Benchmark for NdRu3B2 (P6/mmm)

### Volume
| source | value | notes |
|---|---|---|
| r2SCAN | 13.41 Å³/atom | calculated |
| lab | 13.32 Å³/atom | diffraction |